Computed values

crystal, symmetry, system, method, result, experiment
B2 ZrRu, -, -, GGA-PBE, volume 17.4 Å³/atom, volume 17.16 Å³/atom (diffraction)
rhombohedral BaTiO3, R3m, -3% uniaxial strain along [0001], PET-MAD-S 1.6 (machine-learned potential), "energy relative to the unstrained cell 8.988 meV/atom; uniaxial stress, positive in tension -7.643 GPa", -
sphalerite-type cadmium telluride, -, -, PBEsol+D3, hole mass (harmonic mean over directions) 0.127 m_e, "hole mass 0.66 m_e (zincblende, 77 K)"
half-Heusler TaFeSb, -, -, GGA-PBEsol, calculated smallest direct gap 1.546 eV, -
MgO, Fm-3m, +6.75% shear strain between [001] and [110], PBE+D4, calculated band gap 4.39 eV, "unstrained MgO (rocksalt, Fm-3m): band gap 7.77 eV (300 K)"
cubic NbW3, No. 221, -, DFT-LDA, calculated band gap 0.00 eV, -
ScAlN2, P-4m2, +1.5% biaxial strain in the (100) plane, GGA-PBEsol, lowest optical phonon at the zone centre (negative if imaginary) 261.0 cm⁻¹; mean lattice thermal conductivity at 300 K 77.03 W/(m K); lattice thermal conductivity across the c axis at 300 K 88.48 W/(m K); lattice thermal conductivity along the c axis at 300 K 54.12 W/(m K); mean lattice thermal conductivity at 300 K with a single isotope of each element 77.08 W/(m K), -
tetragonal HfTiB2, No. 123, using the HfTiC2 cell parameters, r²SCAN, "resistivity times mean free path, ρλ (in the basal plane) 6.240 10⁻¹⁶ Ω m²; resistivity times mean free path, ρλ (along c) 6.095 10⁻¹⁶ Ω m²", -